NiPdO4 (P2/c) by r2SCAN meta-GGA → energy of formation -0.63 eV per atom
Ca2SrSb2 (Pnma) by r2SCAN meta-GGA → energy of formation -1.20 eV per atom
Ba2Bi3 (Immm) by DFT (PBE) → volume 39.7 Å³ per atom [measured: volume = 38.43 Å³/atom (293 K, diffraction)]
wurtzite-derived BeSiN2 by r2SCAN meta-GGA → density 3.24 g/cm³, energy above competing phases -143 meV/atom, cohesive energy 5.91 eV/atom [measured: density = 3.24 g/cm³ (298 K, X-ray)]
fcc NiH (311), ISPIN = 1 by r2SCAN meta-GGA → surface energy 1.54 J/m²
CuAcSe2 (P21/c), hydrogen interstitial by r²SCAN, against HSE06's band edges → defect's donor level, below the conduction-band bottom 1.33 eV, interstitial hydrogen's acceptor level above the valence-band top 0.70 eV, defect's deepest level, from the nearer band edge 0.70 eV
PbRhTb (P-62m) by r2SCAN meta-GGA (remark: 4f levels left out) → calculated band gap 0.00 eV
Hf2Se (0001) (P-3m1) by r²SCAN+rVV10 → surface energy 1.32 J/m²
AuY (130) (Cmcm) by r²SCAN+rVV10 → surface energy 1.45 J/m²
BaNiO2 (Cmcm) by r²SCAN+U → volume 15.7 Å³ per atom [measured: volume = 15.58 Å³/atom (diffraction)]
Mg2LaCaSi2 (P4mm) by r2SCAN meta-GGA → net moment 0.15 μB per atom
Rh3Pr2Ge (R-3m) by r2SCAN meta-GGA → volume 18.7 Å³ per atom
Hf on nitride planes Al·Al·Al·Ga·Al·Al·Ga·Al·Al·Ga·Al·Al on GaN at −1% strain, In in channel plane 3 by our DFT code (PBE) (remark: planes in order from the GaN) → sheet density 20.0 10¹²/cm², mean barrier height 1.30 eV, least buckling of a nitride plane 0.59 Å, depth of the electron gas 5.89 Å, subband splitting 1.04 eV
ZnPb2TeO6 (R-3) by DD-RSH-CAM with spin-orbit coupling → calculated band gap 3.55 eV
colquiriite-type AlSrLiF6 by r²SCAN+rVV10 → net moment 0.00 μB per atom
In3Rh (P42/mnm) by r2SCAN meta-GGA → volume 22.2 Å³ per atom
Si: silicon with 3 Si added, structure ea5492 by our DFT code (PBEsol) → energy from the start 0.35 eV
Pt2O3Cl2 (I41), oxygen-site nitrogen by r2SCAN meta-GGA → room-temperature width of the acceptor's emission band 0.40 eV, defect's Huang-Rhys factor 5.9
BiTlO2 (P21/m) by r²SCAN+rVV10 → net moment 0.00 μB per atom
RhCuK2Cl6 (C2/m) by rev-vdW-DF2 → net moment 0.00 μB per atom
Pt2CsSi (R-3m) by DFT (PBE) → energy of formation -0.39 eV per atom
WSe2 with a WS2 content of 40% and niobium doping of 10^20.7 cm⁻³, for a growth temperature of 1100 °C and an anion share of 0.6 by VASP (PBEsol) → log10 of the holes per cm³ 20.70, supersaturation -0.282 eV
AlBiTeO6 (P312) by HSE06 hybrid DFT → calculated least direct gap 4.02 eV
BaPdAl (P63/mmc) by r2SCAN meta-GGA → largest atomic moment 0.06 μB, magnetisation 0.05 T, size of the spin polarisation at Fermi level 3 %
Heusler CuNi2Sb by r2SCAN meta-GGA → volume 13.0 Å³ per atom
GaSr3N3 (P63/m) by r2SCAN meta-GGA → density 4.64 g/cm³, energy above competing phases -30 meV/atom, cohesive energy 4.03 eV/atom [measured: density = 4.616 g/cm³ (hexagonal, 235 K, calculated from X-ray cell)]
knock-on displacement of Sn in GaSb at a strain of −2.5% by PBEsol with the dimer method → barrier against return 1.13 eV
melilite-type ZnSr2Si2O7 (211) by r2SCAN meta-GGA → surface energy 1.22 J/m²
MgCa12O13 (R-3) by r²SCAN+rVV10 → net moment 0.00 μB per atom
layer of Rh3Cu on the (111) face of iridium (strain +0.3%, temperature 180 °C) by our DFT code (PBE) → d-band centre -1.84 eV, lowest exchange energy with the second layer -0.04 eV, C-O stretch of atop CO 2022 cm⁻¹, desorption temperature 587 K, CO coverage 0.75 ML
TiN(001) surface structure no. 322842 (added atoms: 1 N, 1 O, 2 H) by r2SCAN meta-GGA → energy from the start -5.76 eV
+0.1%-strained GaSb by DFT (PBEsol) → energy above the binaries 0.0 meV per atom